Simulation summary

| formula | symmetry | functional | result | measured |
|---|---|---|---|---|
| Pb(PF6)F | P-1 | r2SCAN | r2SCAN gap without SOC 6.27 eV | - |
| C$_{12}$H$_{21}$ClN$_2$O | P$\bar{1}$, no. 2 | r²SCAN+rVV10 | mean Bader charge on carbon atoms 0.11 e; mean Bader charge on hydrogen atoms 0.14 e; mean Bader charge on oxygen atoms -1.23 e; mean Bader charge on nitrogen atoms -1.14 e; mean Bader charge on chlorine atoms -0.76 e | - |
| Sr$_4$Zn$_6$F$_{19}$ (strontium zinc fluoride) | I23, no. 197 | r2SCAN | d$_{NN}$(Zn–F) 2.01 angstrom; d$_{NN}$(Sr–F) 2.57 angstrom | - |
| LaY$_3$Rh$_4$ intermetallic | R$\bar{3}$m, no. 166 | r2SCAN | volume-specific absorption cross-section σ$_{abs}$/V of a small sphere in H₂O (400–700 nm) 20 μm²/μm³; volume-specific absorption cross-section σ$_{abs}$/V of a small sphere in H₂O (700–1350 nm) 6.5 μm²/μm³ | - |
| Ca3GaAl | Cmcm | r2SCAN | DOS at E$_F$ 0.44 per eV per atom | - |
| Mg3Hf2NbN6 | C2/m | r2SCAN | interband ε$_2$ at 3 eV 6.7; interband ε$_2$ at 5 eV 4.5 | - |
| CsLiCeCl$_5$ (cesium lithium cerium chloride) | C2/c, no. 15 | r²SCAN+U | 5p orbital population per Cs atom (occupied states) 6.0; barycentre of the filled part of the Cs 5p band referenced to the valence band edge E$_v$ -7.58 eV; 5d orbital population per Ce atom (occupied states) 1.5; 4f orbital population per Ce atom (occupied states) 1.2; barycentre of the filled part of the Ce 4f band referenced to the valence band edge E$_v$ -0.18 eV; 3p orbital population per Cl atom (occupied states) 5.6 | - |
| C9H16CuN2O7 | P-1 | r²SCAN+rVV10 | hole effective mass along [10$\bar{1}$] 7.1 mₑ | - |
| Nb$_2$V$_5$Mo$_4$ intermetallic | P$\bar{1}$, no. 2 | r2SCAN | d$_{NN}$(V–Mo) 2.57 angstrom; smallest vanadium–vanadium separation d$_{min}$ 2.58 angstrom; d$_{NN}$(Nb–Mo) 2.66 angstrom | - |
| Na$_2$CoGa$_2$O$_6$ (sodium cobalt gallium oxide) | C2/m, no. 12 | r²SCAN+U | E$_{hull}$ 31 meV per atom; theoretical density 4.76 g/cm³ | - |
| Ca$_3$Cu$_2$Al$_9$ intermetallic | Immm, no. 71 | r2SCAN | mean Bader charge on calcium atoms 1.31 e; mean Bader charge on copper atoms -1.36 e; mean Bader charge on aluminum atoms -0.13 e | - |
| MnRu | Pm-3m | r2SCAN | local magnetic moment on Mn 3.41 μ_B; local magnetic moment on Ru -0.26 μ_B | - |
| potassium aurate(III) | Pmmm, no. 47 | r2SCAN | mean atomic volume 16 A^3/atom | volume = 15.75 Å³/atom (diffraction) |
| BaYPd$_4$In$_2$ intermetallic | P$\bar{6}$m2, no. 187 | r2SCAN | interband ε$_2$ at 3 eV 8.2; interband ε$_2$ at 5 eV 5.6 | - |
| CaYAgTe$_3$ (calcium yttrium silver telluride) | C2/m, no. 12 | r²SCAN+rVV10 | mean atomic volume 30 A^3/atom | - |
| Ca$_2$FeNb$_2$O$_8$ (calcium iron niobium oxide) | C2/c, no. 15 | r²SCAN+U | VB effective density of states at 300 K 6.9e+20 cm^-3; energy separation to the next valence band of the same spin 0.00 eV; energy distance to the opposite-spin VBM 1.03 eV | - |
| AsTe3 | Cmmm | r²SCAN+rVV10 | width of the hyperbolic region 0.00 eV; absorptive part ε$_2$ of the interband dielectric function averaged from 800 to 2500 nm 45 | - |
| wurtzite MnO | P63mc | r²SCAN+U | largest spin magnetic moment in an atom-centered sphere 4.01 μ_B; energy by which the best altermagnetic configuration is favored over the best non-altermagnetic one -46 meV per magnetic atom | MnO (Fm-3m): ordered moment = 4.79 μB (for Mn) |
| Bi$_4$V$_2$O$_{11}$ (bismuth vanadium oxide) | P1, no. 1 | r²SCAN+rVV10 shifted to the HSE06 gap | direct optical absorption onset E$_{onset}$ at 1 μm⁻¹ 4.05 eV; calculated blueshift of the absorption onset from the bandgap 0.03 eV; direct optical absorption onset E$_{onset}$ at 10 μm⁻¹ 4.27 eV; direct optical absorption coefficient α at λ = 589 nm 0.00 per μm; ideal PCE at 0.5 μm absorber thickness (direct transitions only) 0.0 % | - |
| Na$_2$PbSnF$_6$ (sodium lead tin fluoride) | R3, no. 146 | r2SCAN | ⟨V$_{Bader}$⟩(Na) 8.2 Å3; ⟨V$_{Bader}$⟩(Pb) 24.3 Å3; ⟨V$_{Bader}$⟩(Sn) 23.4 Å3; ⟨V$_{Bader}$⟩(F) 15.8 Å3 | - |
| Y2Ni2Al | Cmmm | r2SCAN | N_4d(E$_F$) of Y in states/(eV·Y atom) 0.51; N_3d(E$_F$) of Ni in states/(eV·Ni atom) 0.38; N_3p(E$_F$) of Al in states/(eV·Al atom) 0.45 | - |
| Sr$_2$IrInN (strontium iridium indium nitride) | P4/mmm, no. 123 | r2SCAN | width of the hyperbolic region 0.00 eV; absorptive part ε$_2$ of the interband dielectric function averaged from 800 to 2500 nm 32 | - |
| Lu$_2$YbPo$_4$ | P2/m, no. 10 | r²SCAN+rVV10 | ⟨V$_{Bader}$⟩(Yb) 18.2 Å3; ⟨V$_{Bader}$⟩(Lu) 16.7 Å3; ⟨V$_{Bader}$⟩(Po) 47.5 Å3 | - |
| MnPt$_6$Ag intermetallic | P4/mmm, no. 123 | r2SCAN | mean Bader charge on manganese atoms 1.15 e; mean Bader charge on platinum atoms -0.25 e; mean Bader charge on silver atoms 0.33 e | - |